DFT results

spinel ZnSc$_{2}$S$_{4}$ by HSE06 -> calculated minimum direct energy gap 1.57 eV, calculated E$_{g}$ (with SOC) 1.54 eV [expt.: band gap 2.07 eV (powder, diffuse reflectance)]
trigonal As1 Bi1 Ca1 Mg2 (space group No. 156) by r²SCAN shifted to the HSE06 gap with spin–orbit coupling -> RI at 589 nm (polarization ⊥ c) 3.97, refractive index for 589 nm light polarised parallel to the c-axis 4.01
hexagonal As3 Rh6 Sb1 Sr1 (space group No. 187) by r²SCAN -> calculated E$_{g}$ (with SOC) 0.00 eV
hexagonal O4 Pb3 Ra1 (space group No. 190) by r²SCAN with spin–orbit coupling -> valence-band spin splitting Δ$_{v}$ 1 meV, CB spin splitting 0.00 meV
orthorhombic Cu5 Mg6 Ni1 (space group No. 71) by r²SCAN -> interband ε$_{2}$ at 0.5 eV 42, interband ε$_{2}$ at 0.75 eV 32, interband ε$_{2}$ at 1 eV 17, interband ε$_{2}$ at 1.25 eV 15, interband ε$_{2}$ at 1.5 eV 17, interband ε$_{2}$ at 2 eV 21
orthorhombic Na1 O4 Sc1 Zr1 (space group No. 26) by r²SCAN -> Zr–O nearest-neighbor distance 2.07 Å, Sc–O nearest-neighbor distance 2.09 Å, Na–O nearest-neighbor distance 2.48 Å
monoclinic Sc6 Se3 Si2 Te1 (space group No. 12) by r²SCAN -> bare plasma frequency ω$_{pl}$ 3.34 eV, rms band velocity at the Fermi level 5.35 ×10⁵ m/s, ρλ 24.2 ×10⁻¹⁶ Ω m², lowest plasma frequency ω$_{p}$ 2.64 eV, Drude plasma energy (maximum over directions) 3.77 eV, resistivity × MFP along the best axis 19.0 ×10⁻¹⁶ Ω m²
orthorhombic B4 Ca1 H20 N2 (space group No. 41) by r²SCAN+rVV10 -> cell volume per atom 7.8 Å³ per atom
rhombohedral Cr2 Mg1 Se6 Sn1 (space group No. 146) by r²SCAN -> cell volume per atom 22.2 Å³ per atom
orthorhombic Al1 La1 Zn2 (space group No. 63) by r²SCAN -> density of states at the Fermi level 0.28 per eV per atom
InSI (space group Pmmn) by r²SCAN+rVV10 shifted to the HSE06 gap -> calculated excess of the optical onset over the energy gap 0.69 eV, direct absorption onset at α = 10 μm⁻¹ 3.24 eV, 589 nm absorption coefficient due to k-conserving transitions 0.00 per μm, theoretical maximum power conversion efficiency of a 0.5 μm thick solar cell from direct absorption 4.8 %
tetragonal Fe1 Ge2 Rh1 Yb1 (space group No. 119) by r²SCAN -> mean Bader charge on ytterbium atoms 1.46 e, mean Bader charge on iron atoms 0.33 e, mean Bader charge on rhodium atoms -0.78 e, mean Bader charge on germanium atoms -0.50 e